Computed values

[PET-OMat-S (machine-learned potential)] Ti3Pt2Ga (P4/mmm): V/N = 16 Å^3/atom
[SevenNet-l3i5 (machine-learned potential)] InAl5As3Bi3 (P3m1, trigonal): V/N = 30 Å^3/atom
[GGA-PBEsol] fluorite-type SrCl2 (Fm-3m): V/N = 28 Å^3/atom [measured: volume 28.30 Å³/atom (diffraction)]
[r²SCAN+rVV10] K2LiScI2Br4 (I4/m, tetragonal), -1.5% isotropic strain within the (110) plane: V/N = 31 Å^3/atom
[PET-MAD-S 1.6 (machine-learned potential)] MoTiSiGe3 (C2, monoclinic), -2.25% isotropic strain within the (010) plane: V/N = 14 Å^3/atom
[r²SCAN] Mg3YPd4 (P4/mmm, tetragonal): V/N = 17 Å^3/atom
[r²SCAN] Ti2HgI2Br2 (C2/m, monoclinic): V/N = 31 Å^3/atom
[PET-OMAD-S (machine-learned potential)] ordered WSi1.75Ge0.25 (Imm2, orthorhombic): V/N = 14 Å^3/atom